Na2Sr4(O2)5 [P2_1/c, monoclinic], (20-1) slab
functional: DFT (r2SCAN)
γ_surf: 0.45 J/m2

calcium dialuminate [Cmcm, orthorhombic]
functional: DFT (r2SCAN)
net magnetic moment μ: 0.00 Bohr magnetons per atom

SrGdSiN3 [Cmce, orthorhombic]
functional: DFT (r2SCAN)
enthalpy of formation: -1.54 eV per atom

orthorhombic niobium oxyphosphate
functional: DFT (r2SCAN)
mean atomic volume: 14.6 Å^3/atom
experiment: volume = 14.25 Å³/atom (diffraction)

NbPtAl [P6_3/mmc, hexagonal]
functional: DFT (r2SCAN)
theoretical density: 11.04 g cm⁻³
signed distance to the hull of all other phases (positive above): 58 meV/atom
atomization energy per atom: 5.99 eV per atom
D(EF): 0.61 per eV per atom

K2SrBr4 [Pbam, orthorhombic]
functional: DFT (r2SCAN)
K0: 16 GPa

LaCoAl [C2/m, monoclinic], (001) slab, treated as non-magnetic
functional: DFT-PBEsol
γ_surf: 0.91 J/m2

HgZnGa3As3Se2 [Pmn2_1, orthorhombic]
functional: r²SCAN+rVV10
enthalpy of formation: -0.48 eV per atom

HfTi4Ni15 [P6_3/mmc, hexagonal]
functional: DFT (r2SCAN)
theoretical density: 8.92 g cm⁻³
signed distance to the hull of all other phases (positive above): 10 meV/atom
atomization energy per atom: 5.21 eV per atom
D(EF): 0.24 per eV per atom

W10Re2GeSi [Pmma, orthorhombic]
functional: DFT (r2SCAN)
K0: 305 GPa

Ga3AlN4 [Pm, monoclinic], H interstitial defect (H_i)
functional: the study of a defect in DD-RSH-CAM (with r²SCAN's lattice and size correction)
donor level below the CBM (DD-RSH-CAM): 0.97 eV
defect acceptor level above the VBM (DD-RSH-CAM): 3.30 eV
depth of the deepest CTL from the closest band edge (DD-RSH-CAM functional): 0.97 eV
H⁺ interstitial formation energy for EF at the top of the valence band (DD-RSH-CAM, chemical potential set by H2 gas): -0.43 eV

HfTa2Co2CuInSn2 [P3m1]
functional: DFT (r2SCAN)
K0: 154 GPa

KBaPbF5 [P3m1, trigonal]
functional: r²SCAN+U
net magnetic moment μ: 0.00 Bohr magnetons per atom

TlIn3O4(OH)4 [P-1]
functional: HSE06+D3
net magnetic moment μ: 0.00 Bohr magnetons per atom

Ba2O(O2) [C2/m]
functional: hybrid DFT (HSE06)
calculated bandgap energy: 3.96 eV

BeV2O6 [C2]
functional: DFT (r2SCAN)
rigidity modulus: 22 GPa
tensile modulus: 47 GPa